First-principles data

[hybrid DFT (HSE06)] KLiPdO2 in C2/m: theoretical band gap Eg = 2.84 eV
[hybrid DFT (HSE06)] tetragonal Ba2TaO4 (barium tantalum oxide) in #139: theoretical band gap Eg = 0.00 eV
[DFT (r2SCAN)] tetragonal Cs2PtH4 (cesium platinum hydride) in #139: theoretical band gap Eg = 2.76 eV
[TPSS] hexagonal LuVN2 (lutetium vanadium nitride) in #194 (remark: doubtful: the gap is so narrow that the bands may be crossed or inverted): theoretical band gap Eg = 0.02 eV
[hybrid DFT (HSE06)] orthorhombic Sc2AuAl3 intermetallic in #25: theoretical band gap Eg = 0.00 eV
[r2SCAN0] half-Heusler TiPtGe in #216: theoretical band gap Eg = 2.47 eV
[DFT (r2SCAN)] GaTaO4 in C2/m: theoretical band gap Eg = 4.71 eV; vs experiment: GaTaO4 (P2/c): band gap = 4.61 eV (powder, diffuse reflectance)
[DFT (PBEsol)] monoclinic CsRb2Au3Br6 (cesium rubidium gold bromide) in #12, lattice fixed to that of CsK2Au3Br6: theoretical band gap Eg = 3.21 eV